arsenic trioxide (Pnma, #62) by r2SCAN+D3(BJ) → atomic volume 14.0 Å³/atom [experiment: As2O3 (P21/c): volume = 15.41 Å³/atom (diffraction)]
InAl5As3Sb3 (P3m1) by LDA → atomic volume 26.2 Å³/atom
Sb3Al2AsN2P2 (Cm, #8) by PET-OMAD-S (machine-learned potential) → atomic volume 20.8 Å³/atom
ordered GaSb0.75As0.25 (P3m1, #156) by GGA-PBEsol → atomic volume 27.0 Å³/atom
Cu3AsSe4 (I-42m, #121), -0.8% uniaxial deformation along [001] by HSE → atomic volume 21.6 Å³/atom
ordered Sr2AuAs0.5P0.5 (P2/m, #10) by MS1 → atomic volume 32.8 Å³/atom
stannite copper cadmium tin selenide, +4.5% uniaxial deformation along [001] by SOGGA → atomic volume 24.0 Å³/atom [experiment: unstrained Cu2CdSnSe4 (I-42m): volume = 24.26 Å³/atom (diffraction)]
L21 ScAu2Al by GGA-PBEsol → atomic volume 17.2 Å³/atom
SrMg4Sc (F-43m, #216), +2.4% uniaxial deformation along [110] by WC → atomic volume 26.6 Å³/atom
ordered Sn0.4Si0.1Ge0.5 (R3m, #160) by GFN1-xTB (tight binding) → atomic volume 27.6 Å³/atom
ordered Cd0.8Zn0.2S0.2Te0.8 (R3m, #160), (11-20)-plane biaxial strain: -1.5% by r2SCAN0 → atomic volume 31.0 Å³/atom
ordered TlAuSe1.5S0.5 (Amm2, #38), +1.2% uniaxial deformation along [010] by MACE-MPA-0 (machine-learned potential) → atomic volume 29.7 Å³/atom
silver arsenide (Pm-3m, #221) by r2SCAN+SOC → atomic volume 30.3 Å³/atom
BaZn2SnGe (Imm2, #44) by GGA-PBEsol → atomic volume 23.0 Å³/atom
ordered Ga0.5Al0.5As0.75Sb0.25 (Cmm2, #35) by GFN1-xTB (tight binding) → atomic volume 23.9 Å³/atom
Sr2Pt2Ga (C2/m, #12) by BEEF-vdW → atomic volume 24.7 Å³/atom